First-principles data

DFT (r2SCAN) predicts that cubic PbHfBiLiO₆ [F4̄3m] (at 9 GPa) has an atomic volume of 13.3 Å^3/atom. PET-OMAD-S+D3(BJ) (machine-learned potential) gives tetragonal strontium titanium hafnium oxide Sr₂TiHfO₆ [P4/mmm] an atomic volume of 12.5 Å^3/atom. DFT-PBE predicts that monoclinic SiSn [Cm] has an atomic volume of 22.1 Å^3/atom. In experiments on MgCl2 (R-3m), the volume is 21.88 Å³/atom (diffraction). DFT (LDA) predicts that α-anhydrous magnesium chloride [R3̄m] has an atomic volume of 20.8 Å^3/atom. PBE+D3(BJ) predicts that NbHfS4 [P2/m] (at 1 GPa) has an atomic volume of 19.3 Å^3/atom. GFN1-xTB (tight binding) predicts that rhombohedral PbSi₃CGe₃ [R3m] (at 6 GPa) has an atomic volume of 20.0 Å^3/atom. DFT (r2SCAN) gives hexagonal Sn₂SbI [P6̄m2] an atomic volume of 34.3 Å^3/atom. PET-OMAD-S (machine-learned potential) predicts that orthorhombic potassium rubidium sulfide K₅RbS₆ [Amm2] has an atomic volume of 30.2 Å^3/atom. SevenNet-0+D3(BJ) (machine-learned potential) gives tetragonal lithium lutetium oxide LiLuO₂ [I4₁/amd] an atomic volume of 11.4 Å^3/atom. LAK predicts that monoclinic Mg₁₀TlGa intermetallic [C2] (-3% biaxial strain in the (001) plane) has an atomic volume of 21.3 Å^3/atom. DFT-PBEsol predicts that LuYSi2O7 [C2/c] has an atomic volume of 12.8 Å^3/atom. In experiments on unstrained Rb4Au7Sn2 (R-3m), the volume is 29.88 Å³/atom (diffraction). DFT-PBEsol predicts that rhombohedral Rb₄Au₇Sn₂ intermetallic [R3̄m] (+0.75% uniaxial strain along [0001]) has an atomic volume of 29.8 Å^3/atom. DFT-PBEsol gives orthorhombic SnGeO₄ [Pmn2₁] (+2% uniaxial strain along [100]) an atomic volume of 10.9 Å^3/atom. MACE-MPA-0 (machine-learned potential) gives orthorhombic PdNi₂ intermetallic [Immm] (+0.75% uniaxial strain along [001]) an atomic volume of 12.6 Å^3/atom. In experiments on unstrained AuBr (P42/ncm), the volume is 28.02 Å³/atom (diffraction). PBE+D3(BJ) gives AuBr [P42/ncm] (-3% uniaxial strain along [100]) an atomic volume of 27.2 Å^3/atom. GFN1-xTB (tight binding) predicts that trigonal Sn₂Ge₅Si₅ [P3m1] (+1% uniaxial strain along [11-20]) has an atomic volume of 24.6 Å^3/atom. DFT-PBE predicts that trigonal ZnCdSSe [P3m1] has an atomic volume of 24.8 Å^3/atom. MACE-MPA-0 (machine-learned potential) gives orthorhombic Pt₂GeSi [Pmc2₁] (+0.75% uniaxial strain along [010]) an atomic volume of 16.0 Å^3/atom. r2SCAN+rVV10 gives LiNbS3 [P4mm] an atomic volume of 25.2 Å^3/atom. rVV10 gives tetragonal BAlP₂ [P4̄m2] an atomic volume of 16.2 Å^3/atom. MACE-MPA-0 (machine-learned potential) gives LaYAl2O6 [I-42m] (+0.8% biaxial strain in the (001) plane) an atomic volume of 10.9 Å^3/atom. As measured, CrTe (P63/mmc) has a volume of 21.31 Å³/atom (diffraction). DFT-PBEsol gives NiAs-type chromium(II) telluride [P6₃/mmc] an atomic volume of 21.0 Å^3/atom. PET-OMAD-S (machine-learned potential) predicts that rhombohedral lead silicide Pb₃Si₅ [R3m] has an atomic volume of 26.8 Å^3/atom. DFT-PBE gives cubic palladium germanide Pd₃Ge [Pm3̄m] an atomic volume of 15.2 Å^3/atom. PET-OMat-S (machine-learned potential) predicts that orthorhombic hafnium zirconate [Pmn2₁] (at 20 GPa) has an atomic volume of 11.7 Å^3/atom. DFT (LDA) predicts that trigonal barium beryllium selenide BaBeSe₂ [P3m1] has an atomic volume of 27.4 Å^3/atom. PBE+D3(BJ) predicts that tetragonal calcium tin oxide CaSnO₂ [P4mm] has an atomic volume of 17.1 Å^3/atom. DFT-PBE gives monoclinic PtCoGeSi [Pm] (+1.5% biaxial strain in the (001) plane) an atomic volume of 14.6 Å^3/atom. PET-OMAD-S (machine-learned potential) predicts that monoclinic HfSi₅N₈ [Pm] has an atomic volume of 11.4 Å^3/atom. DFT-PBEsol predicts that monoclinic yttrium tantalum niobium oxide Y₂TaNbO₈ [C2] (+1% biaxial strain in the (001) plane) has an atomic volume of 12.2 Å^3/atom. DFT-PBE gives Mg2CdO3 [Immm] an atomic volume of 11.1 Å^3/atom. PET-OMAD-S (machine-learned potential) predicts that Ba3WS6 [Fm-3m] has an atomic volume of 28.3 Å^3/atom.